Pb4ZnSeTe4 (R3m); PET-MAD-S 1.6 (machine-learned potential); volume 32.5 Å³ per atom
tetragonal Mn2Fe3Ni2 (No. 107), -3% biaxial strain in the (110) plane; DFT (PBEsol) (remark: doubtful); volume 10.1 Å³ per atom
monoclinic In4Sn4BiSb3 (No. 8); r2SCAN meta-GGA; volume 29.8 Å³ per atom
monoclinic Cs3Au2I (No. 15); HSE06 hybrid DFT; volume 54.9 Å³ per atom
tetragonal Sr3Zr2O7 (No. 139); HSE06 hybrid DFT; volume 14.9 Å³ per atom
rhombohedral Zn2Fe3Ge (No. 166); DFT (PBEsol); volume 12.8 Å³ per atom
W2CrSe4Te2 (P3m1), +1.5% biaxial strain in the (0001) plane; rev-vdW-DF2; volume 22.8 Å³ per atom
monoclinic Hf3Ti2S5Se5 (No. 8), -3% biaxial strain in the (010) plane; BEEF-vdW; volume 23.3 Å³ per atom
monoclinic C14H18Ag2Cl4N2 (No. 12), -3% biaxial strain in the (001) plane; r²SCAN+D3(BJ); volume 10.6 Å³ per atom
LaInHgS3 (Cmcm); DFT (PBEsol); volume 27.0 Å³ per atom
tetragonal Pb2SnTi3O9 (No. 123); MACE-MPA-0 (machine-learned potential); volume 12.5 Å³ per atom
orthorhombic CsAlTe2 (No. 71), at 8 GPa; DFT (PBEsol); volume 29.8 Å³ per atom
tetragonal AgCu (No. 123), +2% uniaxial strain along [100]; DFT (PBEsol); volume 14.1 Å³ per atom
CsCl-type plutonium monosulfide; SevenNet-0 (machine-learned potential); volume 21.3 Å³ per atom [experiment: PuS (Fm-3m): volume 21.27 Å³/atom (diffraction)]
Zr2Cu2GeSiSb2 (P-4m2); WC; volume 18.3 Å³ per atom
orthorhombic WTi2IrO8 (No. 35); DFT (PBEsol); volume 10.7 Å³ per atom